Q: What does rSCAN give for LiTaPtHg [F-43m]?
A: The volume is 16.0 Å^3/atom.

Q: What does HISS+SOC give for TiTaW2 [F-43m]?
A: The calculated E_g is 0.00 eV.

Q: What does r2SCAN+D3(BJ) give for InSbS3 [Cmc21] (in the unit cell of InSbSe3) (remark: without LO-TO splitting)?
A: The highest phonon wavenumber at q = 0 (without LO–TO splitting) is 287 cm⁻¹.

Task: estimate the DFT (PBEsol) result for ZnAl2HfO6 [R3].
Answer: lowest zone-center optical phonon frequency (negative if imaginary) 125.6 cm⁻¹, ⟨ε_∞⟩ 4.169, long-wavelength refractive index n_∞ averaged over polarisation directions 2.042 and birefringence n_∥ − n_⊥ relative to the optic axis -0.070

Task: estimate the DFT (PBEsol) result for chalcopyrite-type zinc tin diphosphide ((001) in-plane biaxial strain of -1%).
Answer: strain perpendicular to the (001) plane 0.983 %

Q: What does r2SCAN meta-GGA give for LiBaBO3 [C2/m]?
A: The ⟨d_NN⟩ (Li site, 6-fold coordination) is 2.307 Å.

Task: estimate the HSE06 hybrid DFT result for Sn5GeSiC [Pm].
Answer: D(E) averaged from about 0.4 eV below to about 0.4 eV above E_F 0.188 states/eV per atom

Task: estimate the DFT-LDA result for NaNCO [R3m] (5 GPa).
Answer: volume 11.5 Å^3/atom
In experiments on NaNCO (R3m) at ambient pressure, the volume is 13.93 Å³/atom (diffraction).

Task: estimate the r2SCAN+rVV10+SOC result for In4AlN5 [R3m].
Answer: volume 14.4 Å^3/atom

Task: estimate the PET-MAD-S 1.6 (machine-learned potential) result for CaCdSi [Cmcm].
Answer: highest Γ-point phonon frequency of the simulation cell 308.4 cm⁻¹

Task: estimate the PET-MAD-S 1.6 (machine-learned potential) result for LaY2Ga [P4/mmm] (remark: without LO-TO splitting).
Answer: highest phonon wavenumber at q = 0 (without LO–TO splitting) 147 cm⁻¹

Task: estimate the PET-OMAD-S (machine-learned potential) result for Na2InAsI6 [R3].
Answer: shear modulus (VRH average) 5.20 GPa, polycrystalline Young's modulus (Hill) 14.02 GPa, elastic stiffness coefficient c11 21.05 GPa, elastic stiffness coefficient c12 11.19 GPa, elastic stiffness coefficient c13 13.35 GPa and elastic stiffness coefficient c33 20.34 GPa

Task: estimate the PET-OMat-S (machine-learned potential) result for ordered TaAs0.4P0.6 [P-6m2] (remark: without LO-TO splitting).
Answer: highest phonon wavenumber at q = 0 (without LO–TO splitting) 395 cm⁻¹

Task: estimate the r2SCAN meta-GGA result for GaAl3N3P [Amm2] (15 GPa).
Answer: volume 11.7 Å^3/atom

Q: What does r2SCAN meta-GGA give for ZrP [Fm-3m] (remark: doubtful: two programs disagree under PBEsol)?
A: The bulk resistivity at room temperature is 27.7 micro-ohm cm.

Q: What does r2SCAN+SOC give for WIr2Cu [I4/mmm]?
A: The D(E) averaged from about 0.2 eV below to about 0.2 eV above E_F is 0.422 states/eV per atom and the Fermi-surface average of v_F is 5.839 10⁵ m/s.

Task: estimate the r2SCAN meta-GGA result for NbAgCo2Ni2 [Imm2] (remark: doubtful).
Answer: volume 12.6 Å^3/atom

Task: estimate the DFT-LDA result for InGaPAs [P3m1].
Answer: volume 23.3 Å^3/atom

Task: estimate the HSE06 hybrid DFT result for CaPtSn2Si [I4mm].
Answer: calculated E_g 0.00 eV

Task: estimate the MS1 result for Ba2MgS2Br2 [I4/mmm].
Answer: volume 29.8 Å^3/atom

Task: estimate the BEEF-vdW result for NbPt3 [Pm-3m].
Answer: volume 16.2 Å^3/atom
In experiments on NbPt3 (P21/m), the volume is 15.35 Å³/atom (diffraction).

Q: What does r2SCAN meta-GGA give for orthorhombic lanthanum orthotantalate (uniaxial strain ε = +2% along [010])?
A: The static relative permittivity is 49.4.
In experiments on unstrained LaTaO4 (monoclinic P21/c), the static permittivity is 21.2 (ceramic, 300 K, infrared reflectivity fit).

Task: estimate the mBEEF result for hcp indium metal.
Answer: D(E) averaged from about 0.4 eV below to about 0.4 eV above E_F 0.453 states/eV per atom

Q: What does HSE06 hybrid DFT give for wurtzite indium monophosphide [P63mc] (-2.4% strain along [11-20], no Poisson relaxation) (remark: without LO-TO splitting)?
A: The highest phonon wavenumber at q = 0 (without LO–TO splitting) is 345 cm⁻¹.
In the lab, unstrained InP (zinc blende, F-43m) shows a highest zone-centre phonon of 302 cm⁻¹ (confocal micro-Raman).

Q: What does revTPSS give for LiAsN2 [I-42d]?
A: The volume is 10.9 Å^3/atom.

Task: estimate the r2SCAN+D3(BJ) result for GeAsSe [Pnna] (+2.25% uniaxial strain along [010]).
Answer: lowest zone-center optical phonon frequency (negative if imaginary) 22.70 cm⁻¹

Q: What does SevenNet-0+D3(BJ) (machine-learned potential) give for As4Se3SCl4 [Cm]?
A: The highest Γ-point phonon frequency of the simulation cell is 289.0 cm⁻¹ and the excess enthalpy over a mechanical mixture of P21/m AsSCl and P21/m AsSeCl is 1.683 meV/atom.

Q: What does MACE-MPA-0+D3(BJ) (machine-learned potential) give for InGa2TeSSe [Cm]?
A: The bulk modulus B is 27 GPa.

Q: What does SevenNet-0 (machine-learned potential) give for La4P3Se [I4/mmm]?
A: The volume is 27.9 Å^3/atom.

Q: What does DFT-LDA give for rhenium nitride tetrachloride (ReNCl4) [I4] (4 GPa)?
A: The volume is 18.3 Å^3/atom.

Q: What does DFT (PBEsol) give for Na4SrAs2 [R-3m]?
A: The lowest zone-center optical phonon frequency (negative if imaginary) is 76.76 cm⁻¹.

Q: What does SCAN0 give for Ca2AuAs [R3m]?
A: The calculated E_g is 1.29 eV.